First-principles data

orthorhombic cobalt gallate in Imma, No. 74 by revPBE+D3 (remark: D3 may have made this false) → formation enthalpy -1.46 eV per atom
double perovskite barium zinc tungstate, based on the r2SCAN crystal structure by HSE06 → theoretical VBM–CBM gap 4.51 eV
pyrite-type osmium diselenide by PET-OMATPES (a learned potential that was trained on r2SCAN), at its own relaxed structure and not DFT's → volume per atom 17.8 Å3/atom; vs experimental value: volume = 17.52 Å³/atom (diffraction)
chalcopyrite lithium indium ditelluride by HSE06+D3 → formation enthalpy -0.71 eV per atom
monoclinic Ba2V4Te3O18 in C2/c, No. 15 by revPBE (remark: it relaxed far from the starting structure) → volume per atom 17.7 Å3/atom; vs experimental value: volume = 15.09 Å³/atom (293 K, diffraction)
hexagonal Laves phase zirconium dialuminide by PBE0 → volume per atom 17.5 Å3/atom
alpha-calcium difluoride by AM05 → rigidity modulus μ of the isotropic aggregate 40.3 GPa, E (polycrystalline average) 104 GPa, effective isotropic Poisson ratio 0.287, second-order elastic constant C11 160 GPa, second-order elastic constant C12 41.4 GPa, second-order elastic constant C13 41.4 GPa; vs experimental value: shear modulus = 42.4 GPa (fluorite, 298 K), Young's modulus = 110 GPa, Poisson's ratio = 0.29 (fluorite), C11 = 164 GPa (single crystal, 300 K), C12 = 43.98 GPa (single crystal, 298 K)
cubic titanium(IV) bromide by OFR2 → volume per atom 34.4 Å3/atom; vs experimental value: volume = 35.67 Å³/atom (diffraction)
rock-salt ytterbium monoarsenide by r²SCAN → binding energy per atom relative to free atoms 3.85 eV per atom
greenockite (cadmium(II) sulfide) by PBE0 (remark: the highest polar mode's) → TO phonon frequency at Γ 231 cm-1; vs experimental value: zone-centre TO phonon = 228 cm⁻¹ (wurtzite, single crystal, A1)
SmAlO3 in Pnma by r2SCAN+D3 → rigidity modulus μ of the isotropic aggregate 127 GPa, E (polycrystalline average) 316 GPa, effective isotropic Poisson ratio 0.241, second-order elastic constant C11 327 GPa, second-order elastic constant C12 107 GPa, second-order elastic constant C13 117 GPa; vs experimental value: shear modulus = 123 GPa (perovskite, isotropic aggregate value)
2H-molybdenum(IV) selenide by r²SCAN → rigidity modulus μ of the isotropic aggregate 25.3 GPa, E (polycrystalline average) 61.2 GPa, effective isotropic Poisson ratio 0.212, second-order elastic constant C11 172 GPa, second-order elastic constant C12 42.8 GPa, second-order elastic constant C13 5.2 GPa; vs experimental value: C11 = 191 GPa (single crystal, micro-Brillouin light scattering), C12 = 49 GPa (single crystal, micro-Brillouin light scattering)
double perovskite Ba2EuSbO6 by RPBE → Eu spin magnetic moment ms 5.98 μ_B
corundum-type Mg4Ta2O9 by vdW-DF3-opt2 (remark: without LO-TO splitting) → maximum zone-center phonon frequency (no LO-TO splitting) 800 cm-1; vs experimental value: highest zone-centre phonon = 823 cm⁻¹ (powder, 84 K, Raman scattering)
monoclinic KEuSiS4 in P21, No. 4 by HSE06+D3 → volume per atom 23.6 Å3/atom; vs experimental value: volume = 24.64 Å³/atom (170 K, diffraction)
monoclinic TaPt3 in P21/m, No. 11 by vdW-DF-cx → formation enthalpy -0.74 eV per atom